Simulation summary

Cu2Se3Si (space group No. 9), under biaxial strain of +4.5% in the (100) plane, other dimensions fixed
functional: PET-OMat-S (machine-learned potential)
E_strained − E_unstrained: 37.68 meV atom⁻¹
mean in-plane stress σ_∥ (positive = tensile): 5.620 GPa

Ga3NSb2 (space group No. 156)
functional: OFR2
E_f: 0.11 eV atom⁻¹

Cd3Se3TeZn (space group No. 160)
functional: MACE-MPA-0 (machine-learned potential)
E_f: -0.59 eV atom⁻¹

Cu2HgSe4Sn (space group No. 38)
functional: SCAN+rVV10
D(E) averaged from about 0.4 eV below to about 0.4 eV above E_F: 0.302 states/eV per atom

Cd3Pb2SeTe4 (space group No. 107)
functional: HSE06
remark: doubtful: it includes the strain energy of another functional's geometry
E_f: -0.41 eV atom⁻¹

B4Fe2Ti (space group No. 71)
functional: SCAN+rVV10
remark: doubtful: it includes the strain energy of another functional's geometry
E_f: -0.60 eV atom⁻¹

AgIn (space group P4mm), started as P4mm
functional: r²SCAN
E_f: 0.02 eV atom⁻¹

violarite (FeNi2S4) (space group No. 227)
functional: PBEsol
ρ: 5.047 g/cm^3
mean nearest-neighbour distance: 2.141 Å
length of lattice vector a: 9.258 Å
Ni-site bond length averaged over the 6 nearest neighbours: 2.266 Å
observed: density 4.725 g/cm³ (violarite, spinel type, 298 K, X-ray diffraction), a = 9.465 Å (powder, X-ray diffractometer)